Calculated properties

GGA-PBEsol run on Pb2Zn3SnS6 [#156] finished: V/N = 21.4 Å³ per atom
MACE-MPA-0 (machine-learned potential) run on Ta3Pt4Cu [#47] finished: V/N = 15.8 Å³ per atom
GW (G₀W₀@PBE) run on AgNCO [R3m], on the lattice of NaNCO finished: theoretical energy gap = 3.47 eV
BEEF-vdW run on Cs2BaZn2Se4 [#12] finished: theoretical energy gap = 1.60 eV
HSE12 run on Pt2GeSn [#38] finished: DOS within ~0.4 eV of E_F = 0.311 states/eV per atom
PET-OMAD-S (machine-learned potential) run on AgCuHgZrS4 [#82] finished: minimum optical phonon frequency ω_min at the Γ point (imaginary modes negative) = 37.24 cm⁻¹
GGA-PBEsol run on CdMnSSe [#25] finished: Debye temperature Θ_D from the average sound velocity = 204.7 K
MACE-MPA-0 (machine-learned potential) run on RhLi7 [#225] finished: longitudinal wave speed c_L in a polycrystal = 4.505 km s⁻¹, isotropic aggregate V_S = 2.192 km s⁻¹, Debye temperature Θ_D from the average sound velocity = 292.1 K
r2SCAN meta-GGA run on MnPd2PtNi4 [P4/mmm] finished: magnetic moment per atom = 1.03 μB per atom
GGA-PBEsol run on Na2HfF6 [P-31m] (remark: without LO-TO splitting) finished: ω_max(Γ) = 589 cm⁻¹
r2SCAN meta-GGA run on TaNb2MoC4 [Cm], +5.4% shear strain between [100] and [010] finished: DOS within ~0.2 eV of E_F = 0.267 states/eV per atom, strain-induced change in total energy = 24.50 meV per atom, shearing stress = 13.10 GPa
r2SCAN meta-GGA run on D03 Fe3Si, under uniaxial strain of +2.4% in the [001] direction finished: DOS within ~0.2 eV of E_F = 0.671 states/eV per atom, average electron speed at the Fermi level = 4.343 10⁵ m/s, spin polarization near the Fermi level = -47.51 %, largest atomic spin magnetic moment = 2.719 μB [measured: unstrained Fe3Si (Fm-3m): ordered moment 2.4 μB (for Fe)]